Crystal	Space group	Case	experimental value	Method	Remark	Result
PbMnF₆	R3̄, No. 148	-	-	PBEsol	doubtful	maximum local spin moment 2.490 μ_B
ScSbNi2O6	R3	-1.5% biaxial strain in the (11-20) plane	unstrained ScSbNi2O6 (R3): ordered moment 1.72 μB (for Ni, 4 K, neutron powder diffraction)	r²SCAN	not the ground state	maximum local spin moment 1.672 μ_B; E_strain 4.862 meV atom⁻¹; mean in-plane normal stress in the tension-positive convention -4.873 GPa
thortveitite-type Cr₂P₂O₇	-	-	-	optB88-vdW+U+SOC	not the ground state	maximum local spin moment 3.746 μ_B; largest orbital moment magnitude on any atom 0.014 μ_B
CuSiO3	Pmma	+3% uniaxial strain along [010], other dimensions held	-	PBEsol+SOC	not the ground state	maximum local spin moment 0.634 μ_B; largest orbital moment magnitude on any atom 0.066 μ_B
CaVZnF6	P312	+2.4% biaxial strain in the (0001) plane	-	CAM-B3LYP	-	maximum local spin moment 2.462 μ_B; E_strain 4.954 meV atom⁻¹; mean in-plane normal stress in the tension-positive convention 2.501 GPa
MgMnTeO6	P312	-	-	PBEsol+SOC	not the ground state	maximum local spin moment 2.642 μ_B; largest orbital moment magnitude on any atom 0.020 μ_B
BaSrIrNiO6	F-43m	-	-	rMGGAC	-	maximum local spin moment 1.809 μ_B
KCoO₂	P4/nmm, No. 129	(001)-plane biaxial strain: +1%	-	LDA+U	not the ground state	maximum local spin moment 2.991 μ_B